Computed values

tetragonal Rh$_{2}$PdZn$_{3}$ (P4/mmm, #123), ε$_{biax}$ = -0.5% in the (100) plane | PET-OMat-S (machine-learned potential) | mean atomic volume 13.9 Å3/atom
tetragonal Ba$_{4}$Sr$_{2}$ZrO$_{8}$ (I4/mmm, #139) | SOGGA | average electron effective mass 0.62 mₑ
orthorhombic Ag$_{2}$AsS$_{3}$ (Imm2, #44) | r²SCAN | ΔH$_{f}$ -0.13 eV atom⁻¹
tetragonal EuCuGe$_{3}$ (I4mm, #107) | GGA-PBEsol | calculated energy gap 0.00 eV
cubic ZrIrAgAl (F$\bar{4}$3m, #216) | GGA-PBEsol | calculated energy gap 0.00 eV
orthorhombic TiPdGeSi (Pmn2$_{1}$, #31) | r²SCAN | K$_{0}$ 132 GPa
tetragonal CaYNO (P4/mmm, #123) | HSE | unit-cell parameter a 3.418 Å | c-axis lattice parameter 4.869 Å | density ρ 4.640 g/cm³ | mean nearest-neighbour (NN) spacing 2.417 Å
B11 TiAu (P4/nmm) | HSE | density of states within about 0.2 eV of the Fermi energy 0.398 states/eV per atom | mean magnitude of the group velocity on the Fermi surface 5.411 10⁵ m/s
orthorhombic ZnCdSSe (Pmm2, #25) | HSE | calculated E$_{g}$^dir 2.019 eV; vs experimental value: Cd0.5Zn0.5S0.5Se0.5 (wurtzite, P63mc): band gap = 2.45 eV (film, 300 K, optical transmission)
LaIrAs (I41md) | GGA-PBEsol | density of states within about 0.2 eV of the Fermi energy 0.572 states/eV per atom
orthorhombic In$_{4}$P$_{3}$As (Amm2, #38) | GGA-PBEsol (remark: without LO-TO splitting) | highest Γ-point phonon frequency 316 cm⁻¹
rhombohedral MgZn$_{4}$Se$_{3}$Te$_{2}$ (R3m, #160) | r²SCAN | lowest optical-branch frequency at the BZ center (negative for an imaginary mode) 28.66 cm⁻¹
orthorhombic MgZr$_{3}$N (Pmmm, #47), under uniaxial strain of -3.6% in the [100] direction | HSE (remark: without LO-TO splitting) | highest Γ-point phonon frequency 630 cm⁻¹
tetragonal Rh$_{8}$CuAu (P4/m, #83) | PET-MAD-S 1.6 (machine-learned potential) | ΔH$_{f}$ 0.04 eV atom⁻¹
monoclinic Li$_{2}$YSbTeSe$_{3}$ (Pm, #6) | HSE (remark: doubtful: it includes the strain energy of another functional's geometry) | mixing energy relative to Li$_{2}$YSbTe$_{4}$ and Li$_{2}$YSbSe$_{4}$ in the P2/m structure 16.94 meV/atom
tetragonal CsNaHgS$_{2}$ (I$\bar{4}$m2, #119) | r²SCAN | unit-cell parameter a 4.430 Å | c-axis lattice parameter 14.31 Å | density ρ 4.973 g/cm³ | mean nearest-neighbour (NN) spacing 2.889 Å